Calculated properties

r²SCAN predicts that the (211) Al1 Mn1 Y1 surface in Imma, #74 has an E_surf of 1.43 J m⁻². Experiment gives Ge1 Mg2 O4 (spinel, Fd-3m) a shear modulus of 110 GPa (single crystal, 298 K). r²SCAN gives Ge1 Mg2 O4 in P-3m1, #164 an elastic shear modulus of 68 GPa and an E of 172 GPa. In experiments on Ag2MoO4 (Fd-3m), the volume is 14.45 Å³/atom (298 K, diffraction). r²SCAN gives Ag2MoO4 in Fd-3m a V/N of 14.3 Å^3/atom. r2SCAN, harmonic predicts that Al1 Pt5 Sc2 in Pbam, #55 has a frequency of the lowest-lying optic mode at the Brillouin-zone centre (r²SCAN, imaginary taken as negative) of 49 1/cm, a r2SCAN maximum zone-center phonon frequency without the nonanalytic correction of 328 1/cm, an ω_min at cell-doubling q-points (r2SCAN, negative if imaginary) of 22 1/cm, a most negative vibrational frequency with the r2SCAN meta-GGA (0 if all frequencies are real) of 0 1/cm, an ω_max (r2SCAN) of 346 1/cm and a mean vibrational frequency from the r²SCAN functional of 157 1/cm. r²SCAN gives CrB-type ScSi a net magnetization of 0.00 μB per atom. r²SCAN gives the (11-21) Co4 Fe1 Pr1 surface in P-6m2, #187 an E_surf of 1.87 J m⁻². r2SCAN+rVV10 gives Ag2 Cd1 Se1 Si1 Te3 in Cm, #8 an elastic shear modulus of 14 GPa and an E of 38 GPa. PBE0 gives Ba5(BO3)3I in C2221 a calculated minimum direct energy gap of 6.26 eV, a ρ of 5.056 g/cm³ and a signed distance to the hull of all other phases (positive above) of 20 meV per atom.